| Crystal | Space group | System | Method | Remark | Cell volume per atom [Å³ per atom] | experiment |
|---|---|---|---|---|---|---|
| tetragonal NbP | I41md, tetragonal | - | r2SCAN | - | 16 | - |
| BaPbSn2O6 | Amm2 | +3% biaxial strain in the (001) plane | SevenNet-l3i5 (machine-learned potential) | - | 15 | - |
| tetragonal ordered AlP0.5Sb0.5 | P4/mmm, tetragonal | - | PET-MAD-S 1.6 (machine-learned potential) | - | 20 | - |
| rock-salt LaP | Fm-3m | - | RPBE | - | 28 | volume = 27.18 Å³/atom (diffraction) |
| monoclinic AlScTa2O8 | P2, monoclinic | at 8 GPa | PBEsol | - | 10 | - |
| tetragonal ordered SrHf0.5Zr0.5O3 | P4/mmm, tetragonal | - | r2SCAN | - | 14 | - |
| rock salt HfN | - | +1.5% biaxial strain in the (001) plane | PBE | - | 12 | unstrained HfN (Fm-3m): volume = 11.53 Å³/atom (diffraction) |
| chalcopyrite MgSiP2 | I-42d, tetragonal | +0.8% uniaxial strain along [001] | PBE | - | 21 | unstrained MgSiP2 (I-42d): volume = 20.65 Å³/atom (diffraction) |
| tetragonal ordered Si0.25Ge0.75 | P-4m2, tetragonal | -2% biaxial strain in the (001) plane | PET-MAD-S 1.6 (machine-learned potential) | - | 22 | - |
| orthorhombic B5N2P3 | Imm2, orthorhombic | +1% biaxial strain in the (010) plane | PBEsol | - | 9 | - |
| orthorhombic HfVO4 | Cmmm, orthorhombic | -0.5% uniaxial strain along [001] | PBE | - | 11 | - |
| σ-Ni2P2O7 | - | +2% biaxial strain in the (001) plane | PET-OMat-S (machine-learned potential) | not the ground state | 11 | unstrained Ni2P2O7 (P21/c): volume = 10.71 Å³/atom (diffraction) |
| hexagonal Mo3ReS4Se4 | P-6m2, hexagonal | +2% biaxial strain in the (0001) plane | PBE+D3(BJ) | - | 19 | - |
| Zn2SSe | P-4m2 | +3% biaxial strain in the (001) plane | PET-OMat-S (machine-learned potential) | - | 22 | - |
| orthorhombic BaHfInSi2 | Cmmm, orthorhombic | at 0.5 GPa | PBE | - | 24 | - |
| TaGeSi | I4mm | - | PET-MAD-S 1.6 (machine-learned potential) | - | 15 | - |